vdW-DF3-opt1 predicts that Hf₃Ga₅ (Pmmm) has an average volume per atom of 17.2 Å^3/atom.
PET-OMat-S (machine-learned potential) predicts that MgZrCo (Cmcm) (at 3 GPa) has an average volume per atom of 17.9 Å^3/atom.
HSE06 hybrid DFT predicts that Ag₂In (Cm) has an average volume per atom of 19.4 Å^3/atom.
MACE-MPA-0 (machine-learned potential) predicts that Ge3P4 (P-43m) has an average volume per atom of 20.8 Å^3/atom.
HSE12+SOC gives Cu2MgSiS2Te2 (Fmm2) an average volume per atom of 23.0 Å^3/atom.
vdW-DF2 predicts that Cu3Au-type Pt₃Pb has an average volume per atom of 20.1 Å^3/atom. As measured, it has a volume of 16.71 Å³/atom (diffraction).
HSE06 hybrid DFT gives tungsten disilicide (Fddd) an average volume per atom of 13.3 Å^3/atom. Experimentally, WSi2 (I4/mmm) has a volume of 13.48 Å³/atom (diffraction).
DFT-LDA gives ordered CuIn₀.₅Ga₀.₅TeSe (P1) an average volume per atom of 25.0 Å^3/atom.